Simulation summary

Co8P8Te5Se3 [P1] by BLYP -> theoretical minimum direct energy gap 0.666 eV
AlB$_{2}$ [P6/mmm], at the lattice parameters of MgB$_{2}$ by MACE-MPA-0 (machine-learned potential) -> second-order elastic constant C$_{11}$ 255.5 GPa, second-order elastic constant C$_{12}$ 89.29 GPa, second-order elastic constant C$_{13}$ 57.42 GPa, second-order elastic constant C$_{33}$ 368.8 GPa, second-order elastic constant C$_{44}$ -17.78 GPa
C$_{20}$H$_{8}$S$_{2}$ [P2$_{1}$/c], external pressure of 6 GPa by rVV10 -> theoretical E$_{g}$ 1.78 eV
Pd$_{2}$BaS$_{4}$ [P2$_{1}$/m], (001) biaxial strain, ε = -0.8% by GLLB-SC -> theoretical minimum direct energy gap 1.702 eV
Al$_{5}$Pt$_{2}$Ti [I4/mmm] by r2SCAN -> second-order elastic constant C$_{33}$ 245.2 GPa, second-order elastic constant C$_{44}$ 83.24 GPa, ν$_{H}$ 0.264, longitudinal sound speed in the polycrystalline material 5.522 km/s, polycrystalline transverse sound velocity 3.129 km/s, Debye characteristic temperature from elastic data 418.9 K
Bi$_{5}$V$_{2}$O$_{12}$ [C2/m], AFM stacking of FM (110) layers by HSE06 -> total magnetic moment per atom 0.05 μB per atom
PbGeSi$_{4}$N$_{8}$ [I$\bar{4}$] by PBEsol -> electron band mass 0.40 m_0
CoNi2Si3 [P4/mmm] by LDA -> density of electronic states g(E) within roughly 0.2 eV on either side of the Fermi level 0.434 states/eV per atom
Nb$_{12}$As$_{3}$P [Fm$\bar{3}$] by PET-MAD-S 1.6 (machine-learned potential) -> bulk modulus B$_{0}$ 149 GPa
C4H2N4S4 [C2/c], at 1.5 GPa by r2SCAN+D3(BJ) -> cell volume per atom 13.1 A^3/atom; vs lab value: C4H2N4S4 (C2/c) at ambient pressure: volume 15.05 Å³/atom (291 K, diffraction)
MoSTe [Imma] by r2SCAN -> density of electronic states g(E) within roughly 0.2 eV on either side of the Fermi level 0.793 states/eV per atom
ZnAlAg$_{2}$Pd$_{4}$ [P4/mmm] by HSE06 -> lowest zone-center optical phonon frequency (negative if imaginary) 99.56 cm-1
In$_{2}$Cu$_{2}$MgS$_{5}$ [Cc] by MS1 (remark: doubtful: it includes the strain energy of another functional's geometry) -> energy relative to the ordered Cm structure -1.143 meV atom⁻¹
Ga$_{2}$Au$_{2}$Sr [P4/nmm] by PET-OMat-S (machine-learned potential) -> cell volume per atom 22.2 A^3/atom
Ti$_{2}$NbSSe$_{5}$ [P3m1], (0001) biaxial strain, ε = +3% by vdW-DF -> density of electronic states g(E) within roughly 0.2 eV on either side of the Fermi level 0.473 states/eV per atom
Pt$_{9}$GdMg$_{2}$ [R$\bar{3}$m], at the lattice parameters of Mg$_{2}$GdNi$_{9}$ by PBEsol+SOC (remark: doubtful) -> total magnetic moment per atom 0.57 μB per atom